Calculated properties

* strontium vanadium oxide Sr$_3$V$_5$O$_{12}$ (space group #230), gap: own, wavelength: 700, thickness: 500: r2SCAN+U calculated blueshift of the optical absorption onset from the electronic band gap 0.03 eV, calculated E$_P$ at the smallest direct gap 0.10 eV, real refractive index (700 nm) 2.30, Δn at 700 nm 0.272
* orthorhombic barium orthosilicate (space group #62), gap: HSE06, wavelength: 589, thickness: 500: an independent-particle absorption spectrum (r2SCAN, shifted to HSE06's gap) calculated blueshift of the optical absorption onset from the electronic band gap 0.28 eV, real refractive index (589 nm) 1.82, Δn at 589 nm 0.025; vs measured: refractive index 1.83 (at 589 nm, greatest principal value)
* ordered Sn$_{0.8}$Ge$_{0.2}$Te$_{0.8}$Se$_{0.2}$ (space group #160), gap: own, wavelength: 589, thickness: 500: r2SCAN meta-GGA calculated blueshift of the optical absorption onset from the electronic band gap 0.27 eV, calculated E$_P$ at the smallest direct gap 1.11 eV, real refractive index (589 nm) 6.00, Δn at 589 nm 0.348
* 2H-molybdenum ditelluride: an independent-particle absorption spectrum (r2SCAN, shifted to HSE06's gap) calculated blueshift of the optical absorption onset from the electronic band gap 0.31 eV, Δn at 589 nm 1.057, real refractive index (589 nm) 4.93; vs measured: size of the birefringence 1.54 (roughly, negative, for light of 1,550 nm, by spectroscopic ellipsometry, on exfoliated multilayer flakes), refractive index 3.3 (2H, at 1550 nm, along c, spectroscopic ellipsometry)
* Nd$_2$CN$_3$Cl (space group #65), gap: HSE06, wavelength: 589, thickness: 500: an independent-particle absorption spectrum (r2SCAN+rVV10, shifted to HSE06's gap) (remark: 4f levels left out) calculated blueshift of the optical absorption onset from the electronic band gap 0.80 eV, real refractive index (589 nm) 2.28, Δn at 589 nm 0.109
* CuGePS (space group #29): an independent-particle absorption spectrum (r2SCAN+rVV10, shifted to HSE06's gap) calculated blueshift of the optical absorption onset from the electronic band gap 0.55 eV, Δn at 589 nm 0.283, real refractive index (589 nm) 4.03
* ordered Ga$_{1.75}$Al$_{0.25}$O$_3$ (space group #2): an independent-particle absorption spectrum (r2SCAN, shifted to HSE06's gap) calculated blueshift of the optical absorption onset from the electronic band gap 0.12 eV, Δn at 589 nm 0.020, real refractive index (589 nm) 1.87
* In2Se5 (space group C2/m): an independent-particle absorption spectrum (r2SCAN, shifted to HSE06's gap) calculated blueshift of the optical absorption onset from the electronic band gap 0.40 eV, Δn at 589 nm 1.848, real refractive index (589 nm) 4.18